Computed values

C4H10O [P1], at 1.5 GPa / rVV10 / unit-cell parameter a 4.868 Å / c-axis lattice parameter 8.449 Å / theoretical density 1.207 g cm⁻³ / ⟨dNN⟩ 1.086 Å / shortest C nearest-neighbour distance 1.096 Å / maximum distance from C to its first-shell neighbors 1.104 Å [measured: C4H10O (P1): a = 5.101, b = 5.531, c = 9.032 Å (110 K, powder X-ray diffraction, on the paper's own axes)]
MgPbSnS3 [P3m1] / DFT-r2SCAN / bulk modulus 64 GPa
full-Heusler MnCo2Ge, +3% biaxial strain in the (001) plane / MS-PBEl / cell volume per atom 11.8 Å³ per atom
In3PAs2 [Pm], Pm order with 44% unlike pairs / PET-OMat-S (machine-learned potential) / Voigt–Reuss–Hill shear modulus 27.52 GPa / isotropic Young's modulus in the Voigt–Reuss–Hill (VRH) scheme 69.99 GPa / ν_VRH 0.271 / HV (empirical estimate) 4.156 GPa / polycrystalline longitudinal sound velocity 4.151 km s⁻¹ / shear sound speed (polycrystalline) 2.325 km s⁻¹
ScNaSnS4 [Imma] / DFT-PBEsol / elastic-constant Debye temperature TD 251.8 K
Cs2NaFeF6 [Fm-3m] / DFT-PBEsol / magnetic moment per atom 0.50 μB per atom
ordered Sn0.2Si0.8 [I-4m2], +1% biaxial strain in the (001) plane / PET-MAD-S 1.6 (machine-learned potential) / cell volume per atom 23.0 Å³ per atom
C2H8N4O3 [P21/c], at 0.5 GPa / DSH / computed minimum direct band gap 9.434 eV